crystal	space group	case	theory	remark	result	observed
(C4H6O4)(CH4ON2)	P-1, no. 2	-	r2SCAN+rVV10	-	shear modulus 7 GPa; Young's modulus of elasticity 19 GPa	-
(101)-oriented defect chalcopyrite CdGa2Te4 surface	-	-	r2SCAN+rVV10	may be polar	surface energy per unit area 0.54 J m⁻²	-
Mn4Al5 intermetallic	C2/m, no. 12	(310)-oriented surface	r²SCAN	-	surface energy per unit area 1.46 J m⁻²	-
rock-salt MnTe	Fm-3m, no. 225	-	r²SCAN	-	shear modulus 34 GPa; Young's modulus of elasticity 84 GPa	MnTe (F-43m): Young's modulus = 34 GPa (film, nanoindentation on the)
calcite-type AlBO3	R-3c	-	HSE	-	calculated band gap 7.94 eV	-
chalcopyrite CdSiAs2	I-42d	-	AFQMC on cohesion (with the RPA's size correction)	-	atomisation energy per atom calculated with AFQMC 3.12 eV/atom; correlation share of E_coh 53 %	-
anorpiment (As2S3)	-	-	r2SCAN+rVV10	-	cell volume per atom 24.7 Å³ per atom	volume = 24.42 Å³/atom (diffraction)
Ba2MgSi2O7	P-42_1m, no. 113	-	the RPA on formation and cohesion (on r2SCAN's orbitals)	-	RPA atomization energy per atom 5.86 eV/atom; RPA energy of formation ΔEf -3.27 eV/atom	-